First-principles data

With hybrid DFT (HSE06), we obtain for LiOsF$_6$ (R$\bar{3}$) a maximum local spin moment of 1.725 μ_B. With HISS, we obtain for RbGdO2 (R-3m) a maximum local spin moment of 6.937 μ_B. With hybrid DFT (HSE06), we obtain for a (001)-oriented surface of SrAgCrTe$_3$ (P2$_1$/m) (9.4 Å film) a maximum local spin moment of 3.714 μ_B. With DFT (PBEsol), we obtain for CuB4O7 (Cmcm) a maximum local spin moment of 0.665 μ_B. Calculations on a (11$\bar{2}$0)-oriented surface of CsEuS$_2$ (R$\bar{3}$m) (4.1 Å film) with PBEsol+SOC yield a maximum local spin moment of 6.190 μ_B and a magnitude of the largest atomic orbital magnetic moment of 0.927 μ_B. With hybrid DFT (HSE06), we obtain for a thin film exposing the (110) face of Cs$_2$NaTiCl$_6$ (about 11 Å thick, with Br for the outermost Cl) a maximum local spin moment of 0.881 μ_B. Calculations on CsOsF6 (R-3m) with AM05 yield a maximum local spin moment of 2.164 μ_B. With DFT (r2SCAN), we obtain for a 2D form of MnCoO$_4$ (C2/m) (2 layers) a maximum local spin moment of 2.677 μ_B. Calculations on a Cd-for-Ge substitution (Cd$_{\mathrm{Ge}}$) (site 2 of 3) in CaGeO$_3$ wollastonite (P$\bar{1}$) (1 in 6) with DFT (PBEsol) (remark: doubtful: two programs disagree under PBEsol) yield a maximum local spin moment of 0.555 μ_B. With r2SCAN+D3(BJ)-ATM, we obtain for a (110)-oriented surface of HfMoO$_4$ (I4$_1$/amd) (5.3 Å film) a maximum local spin moment of 1.428 μ_B. Calculations on Mg3MnN3 (P3) with DFT (PBEsol) yield a maximum local spin moment of 1.489 μ_B. With DFT (r2SCAN), we obtain for MnRhCl$_6$ (C2) a maximum local spin moment of 3.852 μ_B. Calculations on a (100)-oriented surface of inverse trirutile WV$_2$O$_6$ (4.6 Å film) with HSE12s yield a maximum local spin moment of 1.573 μ_B. With hybrid DFT (HSE06), we obtain for CsNiC2N2Cl (I4/mmm) a maximum local spin moment of 1.620 μ_B. Calculations on double perovskite La$_2$NiPtO$_6$ with r2SCAN+rVV10 yield a maximum local spin moment of 1.620 μ_B. With MS1, we obtain for a neutral Ca self-interstitial (Ca$_{\mathrm{i}}$) in Ca$_4$Sb$_2$S (I$\bar{4}$2d) (28-atom cell) a maximum local spin moment of 0.155 μ_B. Calculations on a (100)-oriented IrCs$_{2}$Cl$_{4}$Br$_{2}$ surface (I4/mmm) (3.7 Å film) with HSE12 yield a maximum local spin moment of 0.701 μ_B. With r2SCAN+D3(BJ), we obtain for a vanadium-for-Ta substitution (site 1 of 3) in 4Ha-TaSe$_2$ (1 in 12) a maximum local spin moment of 1.744 μ_B. Calculations on a (110)-oriented surface of Mn$_3$Fe$_4$ (C2/m) (7.6 Å film) with HISS yield a maximum local spin moment of 3.774 μ_B. With DFT (PBEsol), we obtain for the neutral Ga vacancy (V$_{\mathrm{Ga}}$) in GaAl$_3$PAs$_3$ (P3m1) (32-atom cell) a maximum local spin moment of 0.218 μ_B. Calculations on a (110)-oriented surface of Sc$_2$CrF$_8$ (C2/m) (10.2 Å film) with DFT (PBEsol) yield a maximum local spin moment of 3.172 μ_B. Calculations on an Al-for-W substitution (Al$_{\mathrm{W}}$) (site 2 of 2) in monoclinic WO$_3$ (P2$_1$/c) (1 in 8) with DFT (PBEsol) (remark: doubtful) yield a maximum local spin moment of 0.772 μ_B. With mBJ, we obtain for Li$_6$CoO$_4$ (P4$_2$/nmc) a maximum local spin moment of 2.716 μ_B. With DFT (PBEsol), we obtain for Y2CuS2Te2O14 (P-1) a maximum local spin moment of 0.596 μ_B. With AK13, we obtain for CrVP$_2$O$_8$F$_2$ (P$\bar{1}$) a maximum local spin moment of 2.710 μ_B. With r2SCAN+rVV10, we obtain for Ti substituting for La in hexagonal La2O3 (P-3m1) (1 in 18) (remark: doubtful: the run may have ended in a false, metastable or unconverged electronic or spin state) a maximum local spin moment of 0.550 μ_B. Calculations on Ti$_2$Ta$_3$NbMn$_6$ (I4mm) with GAM (remark: doubtful) yield a maximum local spin moment of 0.646 μ_B. Calculations on CrI$_3$ (P$\bar{3}$1m) with DFT-LDA yield a maximum local spin moment of 2.803 μ_B. When CrI3 (R-3) is measured, the ordered moment is 3 μB (for Cr, 4 K, neutron powder diffraction). Calculations on Mg2CuAs2O8 (P-1) with HISS yield a maximum local spin moment of 0.798 μ_B. With DFT (r2SCAN), we obtain for a vanadium-for-Hf substitution in Ba$_3$Hf$_2$O$_7$ (I4/mmm) (1 in 4) a maximum local spin moment of 0.977 μ_B. Calculations on Cs$_2$AuMnBr$_6$ (I4/mmm) with r2SCAN-L yield a maximum local spin moment of 3.884 μ_B. Calculations on Te substituting for Ga in hexagonal YGaO3 (P63cm) (1 in 6) with LMBJ yield a maximum local spin moment of 0.454 μ_B.